{"formula": "BBr₃ (boron bromide)", "sg": "#176", "case": "at 4 GPa", "xc": "TASK", "computed smallest direct gap [eV]": 4.754}
{"formula": "alpha-yttrium dicarbide", "xc": "SOGGA", "computed band gap [eV]": 0.00, "experiment": "band gap 0 eV (a metal, no gap)"}